DFT results

PBEsol run on Ti2N (R-3m), on the lattice of Mo2N (remark: without LO-TO splitting) finished: top optical phonon = 661 cm⁻¹
PBEsol run on tetragonal Nb2Si2Ti (P4/mbm, #127) finished: elastic constant C33 = 323.1 GPa, elastic constant C44 = 150.5 GPa, Poisson's ratio (Hill average) = 0.222, longitudinal speed of sound in a polycrystal = 7.659 km/s, transverse speed of sound in a polycrystal = 4.581 km/s, elastic Debye temperature = 608.2 K
GW (G0W0 from r²SCAN) run on Ag3PS4 (Pmn21) finished: calculated band gap = 2.16 eV [experiment: optical gap = 2.43 eV (at room temperature, by diffuse reflectance)]
LDA run on monoclinic In2STe2 (Cm, #8) finished: calculated band gap = 0.88 eV
PBEsol run on rhombohedral AsBa3H3Mg3P2 (R3, #146) finished: volume = 20.6 Å³ per atom
PBEsol run on hexagonal Hf2InN (P6_3/mmc, #194) finished: volume = 16.4 Å³ per atom
optB86b-vdW run on Ag2HgSnSTe3 (Cm) finished: energy of formation = -0.11 eV per atom
BLYP run on orthorhombic MoTa5 (Cmmm, #65) finished: density of states within about 0.2 eV of the Fermi level = 1.143 states/eV per atom
r²SCAN run on orthorhombic AgAl2Cu3 (Cmmm, #65) finished: density of states within about 0.2 eV of the Fermi level = 0.236 states/eV per atom
HSE06 run on Hf3CO2 (Immm), +2% biaxial strain in the (001) plane finished: lowest optical phonon at the zone centre (negative if imaginary) = 37.87 cm⁻¹
MACE-MPA-0+D3(BJ) (machine-learned potential) run on CsKRb2Mg4P4 (I4mm), -1% biaxial strain in the (100) plane finished: energy relative to the unstrained cell = 1.237 meV/atom, mean in-plane stress, positive in tension = -0.800 GPa
B1WC run on rhombohedral Br6InKSr2 (R3, #146) finished: calculated smallest direct gap = 4.489 eV